Calculated properties

Within r2SCAN+D4, CaBi2 (Cmcm) is found to have an energy of formation of -0.6 eV per atom.
Pb2O3 (lead sesquioxide) (P2_1/c) was studied in r2SCAN+D4, where its energy of formation equals -1.1 eV per atom. As measured, it has a formation enthalpy of -1.019 eV/atom (298 K).
α-antimony telluride was studied in HSEsol, where its energy of formation equals -0.1 eV per atom. When Sb2Te3 (R-3m) is measured, the formation enthalpy is -56.5 kJ/mol (rhombohedral, 298 K).
cubic rubidium hexaiodotellurate was studied in r2SCANh, where its energy of formation equals -0.9 eV per atom.
InAlP2 (I-42d) was studied in optB86b-vdW, where its energy of formation equals -0.4 eV per atom.
Within r2SCAN0, NbCo3 (P63mc) is found to have an energy of formation of -0.1 eV per atom. Measurements on NbCo3 (phase not stated) find a formation enthalpy of -14.1 kcal/mol (298 K).
TbFeO3 (terbium orthoferrite) (Pnma) was studied in RPBE, where its energy of formation equals -2.3 eV per atom. Measurements on it find a formation enthalpy of -1384 kJ/mol (compiled experimental thermochemistry).
D024 TiPd3 was studied in DFT (PBEsol), where its energy of formation equals -0.7 eV per atom. When it is measured, the formation enthalpy is -260 kJ/mol.